First-principles data

According to PBEsol, B3AlN2Sb2 in Pmm2 has a density of electronic states g(E) within roughly 0.2 eV on either side of the Fermi level of 0.201 states/eV per atom. According to PBE+D3, zinc-blende cadmium sulfide in F-43m, cubic (remark: without LO-TO splitting) has a highest optical phonon frequency at Γ of 248 cm-1. When CdS (F-43m) is measured, the highest zone-centre phonon is 246 cm⁻¹ (film, 4.1 nm, 100 K, in situ resonant Raman).